Calculations on monoclinic Cd<sub>3</sub>Mg<sub>2</sub>STe<sub>4</sub> (Cm, no. 8) with WC yield an electron effective mass of 0.11 electron masses.
With hybrid DFT (HSE06), we obtain for the (001) surface plane of tetragonal Mo<sub>2</sub>V (I4/mmm, no. 139) (t<sub>film</sub> = 18.4 Å) a calculated band gap of 0.00 eV.
Calculations on the point defect Sb<sub>Ge</sub> in monoclinic KGeCl<sub>3</sub> (P2<sub>1</sub>/m, no. 11) (1/6 substitution) with DFT (r2SCAN) yield a substitution energy of 1.33 eV.
Calculations on La3AuO6 (P2/m) with HSE12 yield an onset of strong absorption (10 per μm) of 4.764 eV, a reflectance at 589 nm of 12.95 %, a refractive index at 589 nm of 2.124, an extinction coefficient at 589 nm of 0.000, a refractive index at 193 nm of 2.566 and an extinction coefficient at 193 nm of 0.513.
With PBEsol+U, we obtain for rhombohedral GdKS<sub>2</sub> (R-3m, no. 166) a largest spin moment on one atom of 7.016 μB.
Calculations on the neutral point defect V<sub>Cu</sub> (site 1 of 3) in orthorhombic Cu<sub>5</sub>Au (Cmmm, no. 65) (36-atom supercell) with HSEsol yield a density of states within about 0.4 eV of the Fermi level of 0.227 states/eV per atom.
Calculations on the (010) surface of WP2 (C2/m) (9.4 Å film) with hybrid DFT (HSE06) yield a calculated band gap of 0.00 eV. When bulk WP2 (Cmc21) is measured, the band gap is 0 eV (a metal, no gap).
With DFT (r2SCAN), we obtain for an ultrathin sheet of monoclinic RhBr<sub>3</sub> (C2/m, no. 12) (thickness of 2 layers) an electron affinity of 4.66 eV.